Relaxed structures from a DFT study of interstitial Co in SrTiO3 (Pm-3m)

They can include metastable forms and reference structures, such as a clean host or a free molecule. Learned potentials proposed many of the starting structures, and made any amorphous part.

A periodic cell (CoO78Sr26Ti26, charge +5), relaxed in r2SCAN:
131
Lattice="11.72 3.9067 0 0 11.72 -3.9067 3.9067 0 11.72" pbc="T T T"
O 1.953 11.722 -2.132
O 1.957 7.83 -2.015
O 3.89 9.808 -1.978
Ti 9.784 9.754 -1.954
O 9.77 11.718 -1.953
O 11.732 13.705 -2.006
O 5.822 7.818 -1.943
Ti 5.915 9.741 -1.938
O 7.829 9.73 -1.929
O 5.926 11.717 -1.919
Ti 9.742 13.649 -1.918
O 7.814 13.675 -1.88
Ti 1.96 9.674 -1.848
O 1.943 1.77 -0.004
Sr 3.948 3.942 0.008
Sr 7.723 3.922 0.007
Sr 11.143 3.903 -0.004
O 1.951 5.899 -0.016
O 5.867 5.86 0.008
O 9.699 5.883 -0.002
Sr 3.942 7.786 0.032
Sr 7.817 7.8 0.013
Sr 11.671 7.837 0.004
O 5.854 9.749 0.001
O 1.933 9.826 -0.012
O 9.774 9.761 0.001
Sr 3.948 11.719 0.016
Sr 7.826 11.704 0.007
Sr 11.683 11.693 0.032
O 9.815 13.657 0.003
O 3.897 1.92 1.9
O 1.953 3.897 1.88
O 11.735 5.829 1.92
Ti 1.948 5.915 1.938
O 3.904 5.854 1.947
O 1.953 7.827 1.926
O 3.904 9.774 1.936
Ti 5.857 9.766 1.918
Ti 9.761 9.77 1.943
O 5.864 11.717 1.934
Ti 5.899 1.981 1.979
O 5.854 3.908 1.97
O 9.708 3.91 1.984
Ti 5.849 5.88 1.973
O 7.8 5.882 1.986
Ti 9.728 5.886 1.989
O 5.843 7.823 1.985
O 9.78 7.811 1.958
Ti 1.953 9.791 1.992
O 7.806 9.754 1.96
O 11.722 9.761 1.956
O 9.763 11.718 1.967
Ti 9.767 13.674 1.953
O 11.725 13.673 1.983
Ti 1.957 2.063 2.052
O 1.966 1.902 3.89
O 5.816 1.968 3.91
Sr 3.931 3.944 3.928
Sr 7.827 3.921 3.915
Sr 11.675 3.914 3.932
O 1.965 5.853 3.884
O 5.848 5.869 3.929
O 9.784 5.875 3.909
Sr 3.884 7.778 3.884
Sr 7.834 7.789 3.893
Sr 11.7 7.839 3.919
O 5.848 9.82 3.923
O 9.751 9.754 3.904
Sr 3.867 11.722 3.889
Sr 7.86 11.714 3.88
Sr 11.708 11.708 3.897
O 9.719 13.693 3.903
O 13.719 13.661 3.903
Ti 5.861 1.93 5.821
O 7.81 1.955 5.829
O 9.772 3.911 5.846
O 13.691 7.806 5.828
Ti 5.858 9.659 5.761
Ti 9.807 9.742 5.824
O 11.734 9.747 5.827
Ti 13.685 9.749 5.839
O 9.825 11.72 5.829
O 13.68 11.721 5.842
Ti 13.637 13.647 5.834
Ti 9.793 13.698 5.824
O 11.72 13.674 5.785
O 3.91 1.947 5.876
O 5.861 3.895 5.887
O 13.671 3.911 5.878
Ti 5.867 5.807 5.874
O 3.91 5.868 5.866
O 7.812 5.867 5.857
Ti 9.774 5.857 5.87
O 11.728 5.875 5.853
Ti 13.678 5.862 5.895
O 5.861 7.825 5.933
O 9.754 7.817 5.855
O 3.917 9.801 5.913
O 7.799 9.8 5.892
O 5.86 11.72 6.038
O 5.88 1.895 7.825
Sr 3.873 3.936 7.781
Sr 7.851 3.934 7.781
Sr 11.709 3.924 7.807
O 5.864 5.822 7.829
O 9.76 5.868 7.812
O 13.681 5.879 7.811
Sr 3.868 7.78 7.805
Sr 7.864 7.791 7.809
Sr 11.718 7.828 7.801
O 9.835 9.746 7.814
O 13.667 9.768 7.805
O 5.87 9.951 7.816
Co 5.86 11.721 7.813
Sr 8.391 11.725 7.817
Sr 11.812 11.706 7.806
O 9.86 13.696 7.815
O 13.581 13.652 7.811
Ti 5.855 2.048 9.661
O 13.608 3.912 9.732
O 11.706 5.899 9.741
O 3.923 1.913 9.791
O 7.801 1.924 9.819
O 5.856 3.891 9.828
O 9.763 3.911 9.765
O 3.915 5.869 9.763
Ti 5.861 5.861 9.766
O 7.806 5.853 9.77
Ti 9.752 5.874 9.767
Ti 13.621 5.887 9.751
O 13.712 7.81 9.755

A periodic cell (CoO36Sr12Ti12, charge +5), relaxed in HSE06 with forces of up to 0.15 eV/Å left:
61
Lattice="3.9067 7.8133 3.9067 3.9067 3.9067 -7.8133 -3.9067 7.8133 -3.9067" pbc="T T T"
Ti 1.969 13.776 -9.666
Ti 1.957 9.654 -9.648
Sr 3.864 7.775 -7.8
O 1.897 9.819 -7.832
Sr -0.04 11.738 -7.85
O 1.944 13.623 -7.842
Sr 3.877 15.644 -7.79
Ti -1.977 9.875 -5.991
O 3.915 5.811 -5.906
Ti 1.941 5.855 -5.867
O 1.992 7.811 -5.892
O 3.893 9.743 -5.948
O 5.77 11.714 -5.906
O 0.001 13.626 -5.868
Ti 1.94 13.661 -5.867
O 3.874 13.718 -5.873
Ti 5.795 13.66 -5.902
O 1.909 15.615 -5.893
O 3.893 17.589 -5.914
O -0.043 5.89 -5.827
O -0.021 9.744 -5.808
Ti 1.966 9.808 -5.84
O 1.964 11.723 -5.842
O -1.97 7.801 -5.66
Sr 0.012 3.93 -3.934
O 1.989 5.831 -3.906
O -1.96 6.066 -3.907
Co -1.971 7.805 -3.916
Sr 0.56 7.824 -3.899
Sr 3.941 7.83 -3.902
O -1.976 9.547 -3.924
O 5.755 9.726 -3.927
O 2.028 9.795 -3.902
Sr -0.001 11.695 -3.937
Sr 3.843 11.696 -3.921
Sr 7.224 11.694 -3.933
O 1.932 13.705 -3.894
O 5.791 13.691 -3.923
Sr 3.915 15.595 -3.898
O 1.98 17.517 -3.9
O -1.983 7.809 -2.172
Ti 1.908 13.556 -2.07
O -0.03 5.891 -1.962
O -0.021 9.733 -2.006
Ti 5.818 9.713 -1.985
O 1.926 3.881 -1.921
Ti 1.996 5.865 -1.925
O 2.009 7.808 -1.923
Ti 1.984 9.757 -1.896
O 3.889 9.785 -1.879
O 1.921 11.733 -1.901
O 5.791 11.712 -1.939
O -0.011 13.701 -1.919
O 1.971 5.843 -0.017
Sr 0.018 7.809 0.005
Sr 3.863 7.81 -0.012
O 1.905 9.769 0.002
O 1.947 3.879 1.887
Ti 1.888 5.856 1.883
O 1.949 11.738 1.903
O 3.9 9.732 1.954

A periodic cell (CoO36Sr12Ti12, charge +5, net moment 2 μB), relaxed in HSE06 with forces of up to 0.14 eV/Å left:
61
Lattice="3.9067 7.8133 3.9067 3.9067 3.9067 -7.8133 -3.9067 7.8133 -3.9067" pbc="T T T"
Ti 1.978 13.751 -9.669
Ti 1.989 9.675 -9.643
Sr 0.004 7.792 -7.794
Sr 3.883 7.787 -7.812
O 1.909 9.832 -7.845
Sr -0.022 11.741 -7.81
O 1.913 13.604 -7.848
Sr 3.891 15.639 -7.821
Ti -1.997 9.861 -5.996
O 3.862 5.745 -5.914
Ti 1.945 5.966 -5.873
O 1.976 7.813 -5.883
O 3.896 9.735 -5.941
Ti 5.777 9.76 -5.939
O 5.758 11.722 -5.908
Ti 1.951 13.637 -5.867
O 3.864 13.724 -5.904
Ti 5.803 13.67 -5.886
O 1.884 15.6 -5.904
O 3.831 17.643 -5.89
O 0.012 9.77 -5.837
Ti 1.923 9.839 -5.833
O 1.984 11.73 -5.839
O 0.007 13.602 -5.84
O -1.927 7.796 -5.671
Sr 3.828 11.69 -3.951
Sr 7.211 11.702 -3.954
Sr -0.006 3.951 -3.887
O 2 5.863 -3.886
O -1.981 6.051 -3.917
Co -1.966 7.795 -3.927
Sr 3.95 7.827 -3.921
O -1.966 9.54 -3.924
O 5.766 9.72 -3.928
O 2.028 9.798 -3.913
Sr -0.026 11.688 -3.921
O 1.963 13.718 -3.895
O 5.773 13.696 -3.937
O 1.951 17.479 -3.882
Sr 0.565 7.856 -3.843
O -1.955 7.799 -2.182
Ti 1.895 13.548 -2.07
O -0.02 5.873 -1.958
Ti 5.853 9.614 -1.996
O -0.018 9.731 -1.978
O 1.931 3.87 -1.925
Ti 2.009 5.86 -1.939
O 2.056 7.825 -1.919
Ti 2.002 9.778 -1.877
O 3.913 9.883 -1.899
O 1.896 11.739 -1.904
O 5.794 11.698 -1.909
O 3.913 13.609 -1.917
O -0.011 13.698 -1.949
O 1.96 5.837 -0.013
Sr 0.033 7.807 -0.004
Sr 3.854 7.79 0.011
O 1.928 9.788 -0.005
O 1.914 3.849 1.875
O 1.91 11.761 1.891
O 3.881 9.744 1.959

A periodic cell (CoO36Sr12Ti12, charge +4, net moment 3 μB), relaxed in HSE06 with forces of up to 0.18 eV/Å left:
61
Lattice="3.9067 7.8133 3.9067 3.9067 3.9067 -7.8133 -3.9067 7.8133 -3.9067" pbc="T T T"
Ti 1.952 9.655 -9.652
Ti 1.957 13.773 -9.67
Sr 0.015 7.783 -7.792
Sr 3.857 7.774 -7.798
O 1.894 9.832 -7.841
Sr -0.043 11.739 -7.85
O 1.952 13.612 -7.843
Sr 3.874 15.644 -7.795
O 3.898 9.737 -5.96
Ti -1.976 9.868 -5.989
O 3.911 5.826 -5.887
Ti 1.939 5.853 -5.866
O 1.98 7.816 -5.894
O 5.767 11.719 -5.903
O 0.001 13.608 -5.873
Ti 1.941 13.666 -5.866
O 3.871 13.727 -5.861
Ti 5.811 13.661 -5.9
O 1.887 15.61 -5.901
O 3.879 17.571 -5.917
O -0.008 9.765 -5.818
Ti 1.954 9.809 -5.846
O 1.986 11.726 -5.834
O -1.967 7.809 -5.662
Sr 0.02 3.934 -3.936
O 1.977 5.827 -3.901
O -1.954 6.058 -3.909
Co -1.971 7.808 -3.914
Sr 0.567 7.83 -3.9
Sr 3.933 7.825 -3.907
O -1.988 9.558 -3.919
O 5.741 9.728 -3.926
O 2.04 9.795 -3.903
Sr 0.005 11.691 -3.939
Sr 3.85 11.696 -3.921
Sr 7.214 11.691 -3.927
O 1.922 13.724 -3.891
O 5.804 13.695 -3.927
O 1.979 17.505 -3.894
O -1.974 7.807 -2.166
Ti 1.922 13.563 -2.064
O -0.012 9.732 -2.01
Ti 5.833 9.71 -1.982
O -1.956 11.689 -2.026
O 1.923 3.873 -1.908
O -0.013 5.878 -1.945
Ti 1.978 5.861 -1.927
O 2.015 7.803 -1.924
Ti 1.979 9.757 -1.896
O 3.883 9.786 -1.868
O 1.923 11.74 -1.896
O 5.8 11.708 -1.934
O -0.022 13.697 -1.912
O 3.869 13.696 -1.941
O 1.989 5.844 -0.014
Sr 0.017 7.807 -0.004
Sr 3.862 7.808 -0.011
O 1.884 9.772 -0.001
Ti 1.901 5.858 1.883
O 3.884 9.738 1.93
O 1.95 11.743 1.893

A periodic cell (CoO36Sr12Ti12, charge +3, net moment 2 μB), relaxed in HSE06:
61
Lattice="3.9067 7.8133 3.9067 3.9067 3.9067 -7.8133 -3.9067 7.8133 -3.9067" pbc="T T T"
Ti 1.953 9.681 -9.683
Ti 1.952 13.742 -9.698
Sr -0.034 11.736 -7.857
Sr 0.006 7.785 -7.786
Sr 3.87 7.761 -7.804
O 1.884 9.825 -7.847
O 1.972 13.622 -7.845
Sr 3.88 15.651 -7.804
O 3.899 9.733 -5.982
Ti -1.974 9.842 -5.958
O 3.899 5.836 -5.861
Ti 1.938 5.851 -5.866
O 1.977 7.818 -5.89
Ti 1.955 9.809 -5.863
O 5.765 11.719 -5.901
O 0.003 13.603 -5.892
Ti 1.942 13.664 -5.867
O 1.879 15.611 -5.897
O 3.862 17.565 -5.917
O 0.008 9.771 -5.819
O 1.993 11.726 -5.837
O 3.869 13.732 -5.842
O -1.972 7.811 -5.709
Sr 0.009 3.946 -3.929
O 1.96 5.833 -3.901
O -1.937 6.013 -3.908
Co -1.97 7.808 -3.914
Sr 0.568 7.84 -3.894
Sr 3.949 7.817 -3.91
O -2.004 9.603 -3.921
O 5.724 9.737 -3.922
O 2.055 9.786 -3.907
Sr -0.001 11.684 -3.929
Sr 3.835 11.703 -3.916
Sr 7.213 11.681 -3.931
O 1.902 13.715 -3.889
O 5.821 13.69 -3.927
O 1.988 17.513 -3.888
O -1.971 7.806 -2.12
O 0 9.74 -2.02
Ti 5.833 9.706 -1.964
O -1.96 11.685 -2.013
Ti 1.925 13.594 -2.037
O 3.881 13.688 -1.966
O 1.93 3.869 -1.917
O 0 5.861 -1.918
Ti 1.975 5.852 -1.924
O 2.016 7.802 -1.926
Ti 1.976 9.774 -1.899
O 1.927 11.745 -1.909
O 5.803 11.709 -1.938
O -0.034 13.688 -1.902
O 3.88 9.791 -1.847
O 2.01 5.841 -0.012
Sr 0.009 7.809 -0.015
Sr 3.87 7.807 0.002
O 1.864 9.775 -0.002
Ti 1.903 5.842 1.886
Ti 1.91 9.765 1.91
O 3.871 9.754 1.904
O 1.942 11.746 1.902

A periodic cell (CoO36Sr12Ti12, charge +1), relaxed in HSE06 with forces of up to 0.11 eV/Å left:
61
Lattice="3.9067 7.8133 3.9067 3.9067 3.9067 -7.8133 -3.9067 7.8133 -3.9067" pbc="T T T"
O -0.042 9.85 -9.797
Ti 1.936 9.753 -9.728
Ti 1.942 13.683 -9.723
Sr 0.004 7.81 -7.78
Sr 3.879 7.785 -7.802
O 1.905 9.804 -7.838
Sr -0.025 11.73 -7.807
O 1.936 13.641 -7.845
Sr 3.875 15.653 -7.793
O 3.882 5.756 -5.886
O 2.034 7.815 -5.881
O 5.759 7.789 -5.872
Ti 5.831 9.742 -5.867
Ti 1.973 9.808 -5.866
O 3.887 9.827 -5.949
O 1.886 11.718 -5.853
O 3.868 13.63 -5.874
Ti 5.834 13.699 -5.872
O 1.983 15.624 -5.882
O 5.755 15.649 -5.857
Ti 1.946 5.866 -5.837
O -0.019 5.961 -5.845
O 0.003 9.69 -5.842
Ti -1.947 9.789 -5.846
Ti 1.944 13.677 -5.82
Co -1.972 7.802 -3.955
Sr 0.009 3.939 -3.882
O 1.977 5.854 -3.909
Sr 0.476 7.843 -3.886
Sr 3.95 7.816 -3.876
O -1.979 9.74 -3.924
O 5.748 9.749 -3.93
O 2.031 9.78 -3.912
Sr 0.007 11.706 -3.887
Sr 3.837 11.726 -3.9
Sr 7.301 11.701 -3.88
O 1.934 13.678 -3.909
O 5.791 13.684 -3.922
O 1.96 17.562 -3.906
O -0.043 2.032 -1.968
O 2.019 3.886 -1.961
O 3.907 5.899 -1.961
O -1.871 7.81 -2.021
O 0.007 9.838 -1.987
O 2.021 11.733 -1.958
O 1.838 15.627 -1.973
O 0.003 5.78 -1.939
Ti 1.96 5.845 -1.898
O 1.928 7.807 -1.894
O 3.89 9.7 -1.884
Ti 5.829 9.738 -1.888
Ti 1.966 9.81 -1.898
O 5.722 11.722 -1.945
O -0.039 13.597 -1.931
Ti 1.952 13.679 -1.937
O 1.975 5.813 -0.009
Sr 0.002 7.829 -0.007
Sr 3.867 7.808 0.034
O 1.904 9.814 0.001
O 1.941 13.68 -0.004
O 1.949 7.814 1.899

A periodic cell (CoO36Sr12Ti12, charge +5, net moment 4 μB), relaxed in HSE06 with forces of up to 0.18 eV/Å left:
61
Lattice="3.9067 7.8133 3.9067 3.9067 3.9067 -7.8133 -3.9067 7.8133 -3.9067" pbc="T T T"
Ti 1.835 9.643 -9.656
Ti 1.912 13.762 -9.67
O 1.909 9.834 -7.857
Sr -0.054 11.738 -7.881
O 1.942 13.622 -7.853
Sr 3.831 7.769 -7.78
Sr 3.863 15.647 -7.825
Ti -1.93 9.862 -5.994
Ti 1.909 5.834 -5.859
O 3.9 5.808 -5.913
O 1.982 7.824 -5.898
O -0.029 9.712 -5.862
O 3.869 9.798 -5.929
O 5.784 11.717 -5.898
O 0 13.627 -5.852
Ti 2.05 13.671 -5.872
O 3.867 13.701 -5.891
O 1.807 15.575 -5.893
O 3.854 17.543 -5.875
O -0.046 5.895 -5.812
Ti 1.96 9.79 -5.844
O 1.841 11.763 -5.849
O -2.019 7.805 -5.659
O 1.979 5.826 -3.914
O -2.013 6.056 -3.91
Co -1.986 7.801 -3.915
Sr 0.555 7.834 -3.916
Sr 3.921 7.84 -3.949
O -1.956 9.544 -3.92
O 5.749 9.71 -3.911
O 1.998 9.8 -3.926
Sr -0.011 11.662 -3.894
Sr 3.834 11.674 -3.921
Sr 7.197 11.673 -3.908
O 1.953 13.711 -3.884
O 5.768 13.674 -3.926
Sr 3.91 15.578 -3.866
O 1.928 17.498 -3.887
O -1.978 7.792 -2.172
Ti 1.919 13.559 -2.07
O -0.022 5.86 -1.99
O -0.001 9.717 -1.994
Ti 5.75 9.707 -2.001
O -0.046 13.668 -1.951
O 1.996 3.885 -1.922
Ti 1.804 5.843 -1.942
O 2.059 7.765 -1.949
Ti 1.933 9.754 -1.877
O 3.864 9.787 -1.903
O 1.919 11.734 -1.896
O 5.776 11.692 -1.938
O 1.921 5.84 -0.018
Sr -0.003 7.812 -0.003
Sr 3.858 7.804 0.014
O 1.911 9.748 -0.004
Sr 3.891 11.73 -0.048
Ti 1.91 5.861 1.849
O 1.917 3.865 1.877
Ti 1.98 9.756 1.928
O 1.921 11.738 1.891
O 3.87 9.775 1.97

A periodic cell (CoO36Sr12Ti12, charge +1, net moment 2 μB), relaxed in HSE06 with forces of up to 0.12 eV/Å left:
61
Lattice="3.9067 7.8133 3.9067 3.9067 3.9067 -7.8133 -3.9067 7.8133 -3.9067" pbc="T T T"
Ti 1.94 9.738 -9.756
O -0.037 9.858 -9.819
Ti 1.94 13.698 -9.738
Sr -0.005 7.807 -7.762
Sr 3.87 7.788 -7.804
O 1.892 9.827 -7.826
Sr -0.018 11.735 -7.829
O 1.922 13.621 -7.842
Sr 3.862 15.649 -7.796
O 3.887 9.834 -5.967
O 3.887 5.754 -5.915
O 2.034 7.813 -5.904
Ti 5.812 9.743 -5.87
Ti 1.961 9.807 -5.897
O 3.87 13.621 -5.892
Ti 5.819 13.71 -5.882
O 1.991 15.627 -5.911
Ti 1.937 5.867 -5.842
O -0.023 5.969 -5.803
O 5.761 7.802 -5.801
O 0.001 9.684 -5.814
Ti -1.957 9.806 -5.83
O 1.884 11.718 -5.822
Ti 1.942 13.678 -5.828
O 5.749 15.635 -5.767
Sr 0.016 3.936 -3.891
O 2.004 5.894 -3.907
Co -1.973 7.773 -3.95
Sr 3.964 7.82 -3.871
Sr 0.524 7.856 -3.882
O 2.06 9.747 -3.904
O 5.727 9.787 -3.93
O -1.97 9.886 -3.922
Sr 0.012 11.703 -3.896
Sr 3.828 11.721 -3.914
Sr 7.247 11.707 -3.889
O 5.76 13.647 -3.91
O 1.953 13.705 -3.914
O 1.977 17.533 -3.908
O -0.036 2.033 -1.954
O 2.024 3.897 -2.038
O -1.862 7.807 -2.002
O 0.005 9.836 -1.986
O 2.022 11.724 -2.037
O 1.834 15.628 -1.975
O -0.001 5.778 -1.946
Ti 1.973 5.839 -1.898
O 3.909 5.91 -1.942
O 1.92 7.809 -1.857
O 3.893 9.696 -1.86
Ti 5.833 9.737 -1.877
Ti 1.978 9.813 -1.907
O 5.732 11.724 -1.911
O -0.032 13.603 -1.925
Ti 1.938 13.659 -1.931
O 1.977 5.759 -0.008
Sr -0.01 7.832 -0.026
Sr 3.88 7.807 0.042
O 1.907 9.876 0.008
O 1.935 13.508 0.003
O 1.959 7.815 1.861

A periodic cell (CoO36Sr12Ti12, charge +5), relaxed in DD-RSH-CAM with forces of up to 0.11 eV/Å left:
61
Lattice="3.9067 7.8133 3.9067 3.9067 3.9067 -7.8133 -3.9067 7.8133 -3.9067" pbc="T T T"
Ti 1.944 9.678 -9.687
Ti 1.982 13.748 -9.691
Sr 3.872 7.771 -7.817
O 1.917 9.817 -7.849
Sr -0.03 11.739 -7.848
O 1.94 13.635 -7.846
Sr 3.884 15.652 -7.809
Ti -1.998 9.838 -5.96
Ti 1.925 5.846 -5.867
O -0.011 5.884 -5.853
O 3.881 5.857 -5.887
O 1.968 7.819 -5.883
O 3.886 9.732 -5.943
O 0.007 9.769 -5.857
Ti 1.964 9.81 -5.868
O 1.967 11.725 -5.853
O 5.771 11.711 -5.902
O 0.001 13.612 -5.865
Ti 1.942 13.672 -5.866
O 3.87 13.7 -5.866
Ti 5.806 13.675 -5.91
O 1.903 15.607 -5.885
O 3.864 17.571 -5.885
O -1.959 7.807 -5.697
Sr 0.004 3.95 -3.922
O 1.978 5.843 -3.903
O -1.959 6.028 -3.909
Co -1.971 7.811 -3.914
Sr 0.568 7.84 -3.864
Sr 3.961 7.829 -3.903
O -1.976 9.592 -3.917
O 5.764 9.728 -3.917
O 2.016 9.794 -3.911
Sr -0.001 11.672 -3.926
Sr 3.824 11.681 -3.928
Sr 7.212 11.683 -3.942
O 1.934 13.699 -3.89
O 5.803 13.684 -3.922
Sr 3.902 15.603 -3.882
O 1.953 17.519 -3.886
O -1.977 7.815 -2.134
Ti 5.832 9.706 -1.962
O -0.004 9.758 -1.978
Ti 1.902 13.592 -2.044
O 1.95 3.869 -1.918
Ti 1.978 5.842 -1.914
O -0.002 5.856 -1.948
O 2.019 7.808 -1.922
Ti 1.983 9.781 -1.898
O 3.892 9.779 -1.885
O 1.956 11.745 -1.906
O 5.802 11.715 -1.942
O -0.026 13.665 -1.937
O 1.964 5.84 -0.01
Sr 0.018 7.807 -0.024
Sr 3.862 7.799 -0.006
O 1.912 9.776 -0.001
O 1.925 3.874 1.889
Ti 1.913 5.842 1.89
O 3.878 9.761 1.937
O 1.923 11.745 1.902

A periodic cell (CoO36Sr12Ti12, charge +5, net moment 4 μB), relaxed in DD-RSH-CAM with forces of up to 0.15 eV/Å left:
61
Lattice="3.9067 7.8133 3.9067 3.9067 3.9067 -7.8133 -3.9067 7.8133 -3.9067" pbc="T T T"
Ti 1.95 9.687 -9.674
Sr -0.037 11.75 -7.875
Sr 3.861 7.776 -7.834
O 1.944 9.805 -7.843
O 1.953 13.62 -7.849
Sr 3.899 15.681 -7.771
Ti -2.148 9.832 -5.961
O 1.948 3.935 -5.855
Ti 1.771 5.837 -5.878
O 3.897 5.87 -5.913
O 1.968 7.813 -5.88
Ti 2.11 9.785 -5.86
O 3.919 9.752 -5.94
O 5.777 11.707 -5.918
O 0.003 13.633 -5.865
Ti 1.911 13.658 -5.878
O 3.854 13.677 -5.877
Ti 5.737 13.673 -5.907
O 1.901 15.605 -5.88
O 3.858 17.555 -5.856
O 0.004 9.739 -5.844
O 1.895 11.676 -5.847
O -1.917 7.835 -5.713
Sr 7.184 11.683 -3.973
Sr -0.029 3.963 -3.913
O 1.983 5.838 -3.908
O -1.993 6.032 -3.911
Co -1.968 7.826 -3.914
O -1.966 9.616 -3.916
O 5.775 9.733 -3.914
O 2.054 9.773 -3.907
Sr 0.018 11.692 -3.934
Sr 3.82 11.697 -3.923
O 1.926 13.695 -3.889
O 5.763 13.673 -3.927
Sr 3.873 15.611 -3.936
O 1.92 17.524 -3.882
Sr 0.612 7.828 -3.829
Sr 3.99 7.844 -3.842
O -2.042 7.843 -2.118
O 0 5.86 -1.959
O 0.026 9.747 -1.985
Ti 1.882 13.595 -2.04
O 1.995 3.845 -1.927
Ti 1.983 5.834 -1.935
O 2.031 7.806 -1.905
Ti 5.869 9.706 -1.949
Ti -1.782 9.842 -1.88
Ti 2.052 9.786 -1.89
O 3.899 9.811 -1.891
O 1.931 11.755 -1.907
O -0.034 13.682 -1.947
O 3.865 13.672 -1.932
O 1.975 5.806 -0.012
Sr 0.049 7.791 -0.023
Sr 3.854 7.792 -0.031
O 1.91 9.787 -0.001
O 1.915 3.858 1.911
Ti 1.945 5.835 1.871
O 3.849 9.768 1.95
O 1.912 11.745 1.91

A periodic cell (CoO36Sr12Ti12, charge +4, net moment 3 μB), relaxed in DD-RSH-CAM with forces of up to 0.12 eV/Å left:
61
Lattice="3.9067 7.8133 3.9067 3.9067 3.9067 -7.8133 -3.9067 7.8133 -3.9067" pbc="T T T"
Ti 1.952 9.652 -9.652
Ti 1.953 13.778 -9.665
Sr -0.044 11.748 -7.851
Sr 0.016 7.773 -7.791
Sr 3.857 7.77 -7.789
O 1.905 9.828 -7.846
O 1.949 13.617 -7.844
Sr 3.874 15.646 -7.793
O 3.9 9.74 -5.95
Ti -1.977 9.871 -5.989
O 3.906 5.833 -5.881
Ti 1.939 5.853 -5.867
O 1.974 7.818 -5.889
Ti 1.955 9.816 -5.852
O 5.776 11.717 -5.898
O -0.002 13.613 -5.868
Ti 1.941 13.666 -5.867
O 3.874 13.722 -5.867
O 1.892 15.608 -5.896
O 3.874 17.566 -5.899
O -0.003 9.77 -5.835
O 1.981 11.728 -5.838
O -1.968 7.81 -5.662
Sr 0.022 3.937 -3.945
O 1.972 5.835 -3.9
O -1.96 6.06 -3.91
Co -1.97 7.808 -3.914
Sr 0.594 7.832 -3.898
Sr 3.945 7.835 -3.901
O -1.981 9.556 -3.918
O 5.756 9.732 -3.922
O 2.025 9.79 -3.907
Sr 0.004 11.689 -3.94
Sr 3.839 11.686 -3.925
Sr 7.187 11.689 -3.929
O 1.925 13.718 -3.89
O 5.809 13.688 -3.928
O 1.968 17.508 -3.888
O -1.974 7.806 -2.167
Ti 1.925 13.558 -2.069
O -0.014 9.741 -1.995
Ti 5.832 9.703 -1.975
O 1.93 3.87 -1.912
O -0.013 5.866 -1.942
Ti 1.974 5.857 -1.922
O 2.005 7.805 -1.929
Ti 1.975 9.763 -1.893
O 3.88 9.783 -1.877
O 1.929 11.743 -1.898
O 5.807 11.707 -1.939
O -0.02 13.688 -1.927
O 3.873 13.69 -1.946
O 1.98 5.845 -0.012
Sr 0.023 7.807 0.004
Sr 3.856 7.808 -0.018
O 1.893 9.77 -0.002
O 1.944 3.872 1.883
Ti 1.904 5.852 1.88
O 3.884 9.749 1.927
Ti 1.909 9.758 1.909
O 1.943 11.745 1.898

A periodic cell (CoO36Sr12Ti12, charge +3, net moment 2 μB), relaxed in DD-RSH-CAM:
61
Lattice="3.9067 7.8133 3.9067 3.9067 3.9067 -7.8133 -3.9067 7.8133 -3.9067" pbc="T T T"
Ti 1.954 9.68 -9.684
Ti 1.95 13.743 -9.696
Sr -0.034 11.739 -7.857
Sr 0.006 7.782 -7.785
Sr 3.867 7.759 -7.803
O 1.895 9.822 -7.849
O 1.964 13.626 -7.845
Sr 3.879 15.654 -7.802
O 3.9 9.736 -5.971
Ti -1.975 9.843 -5.957
O 3.896 5.841 -5.861
Ti 1.938 5.852 -5.866
O 1.971 7.818 -5.888
Ti 1.956 9.812 -5.871
O 5.773 11.718 -5.9
O 0.001 13.609 -5.885
Ti 1.942 13.664 -5.867
O 1.883 15.61 -5.894
O 3.86 17.563 -5.905
O 0.01 9.774 -5.831
O 1.989 11.727 -5.84
O 3.871 13.726 -5.849
O -1.972 7.81 -5.707
Sr 0.011 3.948 -3.931
O 1.957 5.837 -3.901
O -1.946 6.015 -3.908
Co -1.97 7.808 -3.914
Sr 0.584 7.843 -3.893
Sr 3.953 7.822 -3.907
O -1.995 9.601 -3.92
O 5.737 9.737 -3.92
O 2.043 9.786 -3.909
Sr 0 11.681 -3.931
Sr 3.831 11.698 -3.92
Sr 7.197 11.678 -3.932
O 1.91 13.71 -3.889
O 5.824 13.686 -3.927
O 1.978 17.516 -3.886
O -1.97 7.806 -2.122
O 0 9.747 -2.007
Ti 5.832 9.703 -1.957
Ti 1.927 13.593 -2.039
O 3.884 13.684 -1.966
O 1.934 3.869 -1.921
Ti 1.974 5.848 -1.921
O -0.001 5.855 -1.922
O 2.009 7.803 -1.927
Ti 1.974 9.778 -1.897
O 3.88 9.787 -1.858
O 1.933 11.745 -1.91
O 5.808 11.709 -1.94
O -0.033 13.681 -1.914
O 1.999 5.841 -0.012
Sr 0.012 7.81 -0.014
Sr 3.867 7.806 0.001
O 1.875 9.774 -0.002
O 1.941 3.87 1.895
Ti 1.904 5.838 1.884
Ti 1.91 9.768 1.908
O 3.871 9.76 1.907
O 1.938 11.747 1.906
